Computed values

1. NaBaF<sub>3</sub> (#221): GGA-PBEsol stiffness matrix element C44 19.91 GPa, isotropic Poisson ratio (VRH) 0.279, polycrystalline longitudinal elastic wave velocity v<sub>l</sub> 4.668 km s⁻¹, transverse elastic wave velocity in the polycrystal 2.585 km s⁻¹, Debye temperature (elastic) 348.5 K
2. B1 TiC: DFT-LDA volume per atom 10 A^3/atom [measured: volume = 10.13 Å³/atom (diffraction)]
3. RuTi2 (Fm-3m): WC electronic DOS in a window of about ±0.2 eV centered on the Fermi energy 1.488 states/eV per atom
4. CuAu-ordered In<sub>0.5</sub>Ga<sub>0.5</sub>Sb: GGA-PBEsol (remark: without LO-TO splitting) highest optical phonon frequency at Γ 200 1/cm
5. Y6InAlN8 (C2/m): DFT-LDA mean bond length between the Al site and its 6 nearest neighbours 2.219 Å
6. Rb<sub>2</sub>CuSbCl<sub>6</sub> (#164), at 6 GPa: GGA-PBEsol lattice constant a 6.760 Å, unit-cell parameter c 5.679 Å, density 4.204 g cm⁻³, mean distance to the closest neighbouring atom 2.659 Å, smallest first-neighbour distance of antimony 2.587 Å, maximum distance from Sb to its first-shell neighbors 2.587 Å
7. PbGe<sub>3</sub>Se<sub>4</sub> (#8): GGA-PBEsol mean bond length between the Se site and its 6 nearest neighbours 2.883 Å
8. K<sub>6</sub>ZnTe<sub>4</sub> (#186), (0001) biaxial strain, ε = +2%: HSE06@PBE calculated band gap 2.2 eV
9. TaWS4, sheet, +2.4% biaxial strain in its plane: GGA-PBE electronic DOS in a window of about ±0.2 eV centered on the Fermi energy 0.374 states/eV per atom, elastic strain energy 17.37 meV atom⁻¹, avg. in-plane σ<sub>2D</sub> (tension > 0) 3.553 N/m
10. 1T-HfSe<sub>2</sub>: PBE+D3(BJ) stiffness matrix element C33 46.56 GPa, stiffness matrix element C44 14.47 GPa
11. VSi (#65): GGA-PBEsol calculated band gap 0.0 eV
12. Na<sub>3</sub>V<sub>6</sub>N<sub>11</sub> (#100), at 4 GPa: r²SCAN volume per atom 13 A^3/atom